{"formula": "Li₂Cu₃F₆", "sg": "C2/m", "xc": "SevenNet-0 (machine-learned potential)", "lowest optical phonon at the zone centre (negative if imaginary) [cm⁻¹]": -89.99}
{"formula": "AgNiPdSn", "sg": "P3m1", "xc": "PBE", "volume [Å³ per atom]": 17}
{"formula": "KLaHf₂S₆", "sg": "P4/mmm", "xc": "r2SCAN", "remark": "doubtful: the cell is unstable against strain in DFT", "shear modulus (Hill average) [GPa]": 38.61, "Young's modulus (Hill average) [GPa]": 100.2, "elastic constant C11 [GPa]": 159.6, "elastic constant C12 [GPa]": 34.00, "elastic constant C13 [GPa]": 44.45, "elastic constant C33 [GPa]": 178.4}
{"formula": "Ti₂CoAuP₂", "sg": "Pmn2₁", "xc": "PET-OMat-S (machine-learned potential)", "remark": "without LO-TO splitting", "highest zone-center phonon [cm⁻¹]": 353}
{"formula": "FePtNi2", "sg": "R-3m", "xc": "EAM (force field)", "remark": "without LO-TO splitting", "highest zone-center phonon [cm⁻¹]": 291}
{"formula": "In₃Ga₂As₅", "sg": "Cm", "case": "-3% biaxial strain in the (100) plane", "xc": "MACE-MPA-0+D3(BJ) (machine-learned potential)", "volume [Å³ per atom]": 25}
{"formula": "Ba₂ZrPbO₆", "sg": "P4/mmm", "xc": "HSE06@PBE", "calculated smallest direct gap [eV]": 2.316}
{"formula": "ReAuZn₂", "sg": "P4/mmm", "xc": "PBE", "density of states within about 0.2 eV of the Fermi level [states/eV per atom]": 0.569, "mean Fermi velocity [10⁵ m/s]": 4.481}
{"formula": "Na₂O", "sg": "Pnma", "case": "+2% uniaxial strain along [100]", "xc": "r2SCAN", "energy relative to the unstrained cell [meV/atom]": 1.412, "uniaxial stress, positive in tension [GPa]": 1.750}
{"formula": "ZnGeTi₂O₆", "sg": "R3", "case": "-3% biaxial strain in the (0001) plane", "xc": "r2SCAN", "hole mass (harmonic mean over directions) [m_e]": 2.425, "mean in-plane stress, positive in tension [GPa]": -6.882}
{"formula": "MgBi2", "sg": "P6/mmm", "xc": "SevenNet-l3i5 (machine-learned potential)", "lowest optical phonon at the zone centre (negative if imaginary) [cm⁻¹]": -77.75}
{"formula": "CdMn3Te4", "sg": "P-3m1", "case": "spins alternating (10-10) planes", "xc": "vdW-DF-C09", "magnetic moment [μB per atom]": 0.0}
{"formula": "In₂Ga₃P₂As₃", "sg": "Imm2", "case": "at 2 GPa", "xc": "PBEsol", "hole mass (harmonic mean over directions) [m_e]": 0.089}
{"formula": "Sn₃GeSi", "sg": "R3m", "xc": "PET-MAD-S 1.6 (machine-learned potential)", "volume [Å³ per atom]": 30}
{"formula": "SnGe₄S₄Se", "sg": "R3m", "xc": "rev-vdW-DF2", "volume [Å³ per atom]": 22}
{"formula": "Cd₃SeTe₂", "sg": "P3m1", "case": "at 4.5 GPa", "xc": "bond-order (force field)", "lowest optical phonon at the zone centre (negative if imaginary) [cm⁻¹]": 35.48}
{"formula": "AlInGa2O6", "sg": "P-3m1", "case": "+1.5% biaxial strain in the (10-10) plane, other dimensions held", "xc": "PBE", "calculated band gap [eV]": 1.8}
{"formula": "Ba₂PbP₂", "sg": "P-4m2", "xc": "PBE", "volume [Å³ per atom]": 34}
{"formula": "tetragonal BaTiO₃", "sg": "P4mm", "case": "-3% biaxial strain in the (100) plane", "xc": "PBEsol", "remark": "doubtful", "hole mass (harmonic mean over directions) [m_e]": 1.119, "energy relative to the unstrained cell [meV/atom]": 20.76}
{"formula": "KSrCO₃F", "sg": "P-6m2", "case": "+1% biaxial strain in the (0001) plane", "xc": "HSE06@PBE", "calculated smallest direct gap [eV]": 5.803, "measured": "unstrained KSrCO3F (P-6m2): optical gap 6.36 eV (single crystal, UV transmission cut-off wavelength)"}
{"formula": "HfZr₃O₈", "sg": "Pmm2", "xc": "PBE", "bulk modulus [GPa]": 167}
{"formula": "Ba2AsTaO6", "sg": "Fm-3m", "xc": "LDA", "Poisson's ratio (Hill average)": 0.286, "longitudinal speed of sound in a polycrystal [km/s]": 6.023, "transverse speed of sound in a polycrystal [km/s]": 3.298, "elastic Debye temperature [K]": 457.1, "hole mass (harmonic mean over directions) [m_e]": 0.325}
{"formula": "monoclinic BaBiO₃", "sg": "C2/m", "xc": "PET-OMat-S (machine-learned potential)", "volume [Å³ per atom]": 17, "measured": "volume 16.35 Å³/atom (diffraction)"}
{"formula": "AlN", "sg": "Pa-3", "xc": "LDA", "formation energy [eV per atom]": -1.3, "measured": "AlN (hexagonal, P63mc): formation enthalpy -318 kJ/mol (298.15 K)"}
{"formula": "InGa₃N₄", "sg": "P6₃mc", "case": "+2.25% shear strain between [1-100] and [0001]", "xc": "GFN1-xTB (tight binding)", "energy relative to the unstrained cell [meV/atom]": 0.769, "shear stress [GPa]": 0.795}
{"formula": "Mn₂PBr", "sg": "R3m", "case": "at 6 GPa", "xc": "LDA", "calculated band gap [eV]": 0.0}
{"formula": "B₃NP₂", "sg": "P3m1", "xc": "PBE", "elastic constant C13 [GPa]": 43.70, "elastic constant C33 [GPa]": 562.2, "elastic constant C44 [GPa]": 140.5, "Poisson's ratio (Hill average)": 0.196, "Vickers hardness (empirical estimate) [GPa]": 21.84, "longitudinal speed of sound in a polycrystal [km/s]": 11.22}
{"formula": "NiV₂O₆", "sg": "C2/m", "xc": "PBEsol", "largest spin moment on one atom [μB]": 1.433}
{"formula": "InPO4", "sg": "P3121", "xc": "MS2", "calculated smallest direct gap [eV]": 3.596}
{"formula": "TiTaNbCo9", "sg": "P4mm", "xc": "PBEsol", "volume [Å³ per atom]": 11}
{"formula": "Hf₂VN₃", "sg": "P2/m", "case": "+2.4% biaxial strain in the (001) plane", "xc": "PBEsol", "magnetic moment [μB per atom]": 0.2}
{"formula": "Rb2ScAgBr6", "sg": "Fm-3m", "xc": "PBE+D2", "calculated band gap [eV]": 2.8}